Simulation summary

formula, symmetry, method, remark, result, measured
Sr3La2Pb3, "P6_3/mcm, no. 193", r²SCAN, -, crystal density 6.33 g/cc; E_hull (compound itself excluded from the hull) 43 meV/atom; atomization energy per atom 3.44 eV/atom; electronic density of states at the Fermi level N(EF) 0.17 per eV per atom, -
BiRuSe, "P2_1/c, no. 14", r²SCAN+rVV10, -, mean atomic volume 20.9 Å³/atom, -
VTe2, "C2/m, no. 12", r²SCAN, -, mean atomic volume 27.7 Å³/atom, volume 24.47 Å³/atom (diffraction)
Mg6FeO8, "Fm-3m, no. 225", r²SCAN+U, -, crystal density 3.76 g/cc; E_hull (compound itself excluded from the hull) 19 meV/atom, -
CaNiC2, Cc, GGA-PBE, -, formation enthalpy -0.18 eV/atom, -
CsGaCl4, P21/m, optB86b-vdW, -, net magnetic moment μ 0.00 μB/atom, -
Li4CoMn2N3, "C2, no. 5", r²SCAN+rVV10, -, net magnetic moment μ 0.00 μB/atom, -
K2CuPtCl6, "P2_1, no. 4", r²SCAN+rVV10, the magnetic order is undecided, largest atomic magnetic moment 0.58 μ_B; magnetisation μ0M 0.05 T; E(lowest non-FM order) − E(FM) 0.0 meV per magnetic atom, -